Simulation summary

When orthorhombic rubidium platinum sulfide Rb2Pt3S4 (space group Fmmm, #69) is calculated with r²SCAN, the calculated max. energy gap near E_F is 1.626 eV and the calculated electronic gap between occupied and empty levels is 1.626 eV.
We ran PBE0 on trigonal barium hafnium vanadium oxide BaHfV2O8 (space group P-3m1, #164) and found that its calculated max. energy gap near E_F is 5.500 eV and its calculated electronic gap between occupied and empty levels is 5.500 eV.
When indium-site cobalt (Co_In) in spinel CdIn2O4 (doped with 12.5% cobalt) is calculated with HSE, the calculated max. energy gap near E_F is 2.499 eV and the calculated electronic gap between occupied and empty levels is 2.499 eV.
We ran LAK on BiSb5Se6Te3 (space group P1) and found that its calculated max. energy gap near E_F is 0.608 eV and its calculated electronic gap between occupied and empty levels is 0.608 eV.
When Pb2SSe (space group Pm) is calculated with r²SCAN (remark: doubtful: the cell's symmetry or starting geometry may have kept it from a lower structure), the calculated max. energy gap near E_F is 0.614 eV and the calculated electronic gap between occupied and empty levels is 0.614 eV. In the lab, PbS0.5Se0.5 (alloy, Fm-3m) shows a band gap of 0.33 eV (300 K).
When oxygen-site chlorine (Cl_O) (site 2 of 4) in triclinic VP2O7 (space group P1, #1) (1-in-28 replacement) is calculated with HSE, the calculated max. energy gap near E_F is 2.615 eV, the calculated electronic gap between occupied and empty levels is 2.615 eV, the total magnetic moment per cell is 5 μ_B and the largest atomic spin magnetic moment is 1.518 μ_B.
We ran r2SCAN+SOC on a neutral P-on-N antisite in Ga4NP2As (space group Pmm2) (32-atom cell) and found that its calculated max. energy gap near E_F is 0.570 eV and its calculated electronic gap between occupied and empty levels is 0.570 eV.
We ran HSE on cadmium-site hafnium (Hf_Cd) in rhombohedral CdCN2 (space group R-3m, #166) (1-in-8 replacement) and found that its calculated max. energy gap near E_F is 3.107 eV and its calculated electronic gap between occupied and empty levels is 0.000 eV.
We ran r²SCAN on a neutral missing bismuth atom (V_Bi) (site 2 of 2) in monoclinic lithium silver bismuth selenide LiAgBi2Se4 (space group P2/m, #10) (periodic cell with 32 atoms) and found that its calculated max. energy gap near E_F is 0.698 eV and its calculated electronic gap between occupied and empty levels is 0.000 eV.
We ran DD-r2SCANH on Cs substituting for Rb in Rb2Ag2ZrSe2Te2 (space group C2) (1 in 8) and found that its calculated max. energy gap near E_F is 3.098 eV and its calculated electronic gap between occupied and empty levels is 3.098 eV.
We ran HSE on a neutral gallium-on-antimony antisite defect (Ga_Sb) (next to 1 Al and 3 Ga) in monoclinic Ga5Al3As6Sb2 (space group Pm, #6) (periodic cell with 32 atoms) and found that its calculated max. energy gap near E_F is 0.582 eV and its calculated electronic gap between occupied and empty levels is 0.000 eV.
When a neutral missing aluminum atom (V_Al) (site 1 of 2) in monoclinic magnesium aluminum oxide MgAl4O7 (space group C2/c, #15) (periodic cell with 48 atoms) is calculated with HSE, the calculated max. energy gap near E_F is 3.302 eV, the calculated electronic gap between occupied and empty levels is 2.146 eV, the total magnetic moment per cell is 3 μ_B and the largest atomic spin magnetic moment is 0.808 μ_B.
We ran B1WC on titanium-site germanium (Ge_Ti) in cubic TiS2 (space group Fd-3m, #227) (1-in-16 replacement) (remark: doubtful) and found that its calculated max. energy gap near E_F is 0.421 eV and its calculated electronic gap between occupied and empty levels is 0.421 eV. Measurements on undoped TiS2 (P-3m1) find a band gap of 0.2 eV (approximate, degenerate semiconductor).
We ran RS-DDH on orthorhombic Cd3ZnS3Se (space group Amm2, #38) and found that its calculated max. energy gap near E_F is 1.970 eV and its calculated electronic gap between occupied and empty levels is 1.970 eV.
When calcium-site bismuth (Bi_Ca) (site 1 of 3) in monoclinic strontium calcium oxide SrCa5O6 (space group C2/m, #12) (1-in-15 replacement) is calculated with GGA-PBEsol, the calculated max. energy gap near E_F is 2.566 eV and the calculated electronic gap between occupied and empty levels is 0.395 eV.
We ran r²SCAN on cesium-site barium (Ba_Cs) (site 2 of 3) in tetragonal ordered Cs1.5K0.5S (space group P-4m2, #115) (1-in-12 replacement) and found that its calculated max. energy gap near E_F is 2.093 eV and its calculated electronic gap between occupied and empty levels is 0.000 eV.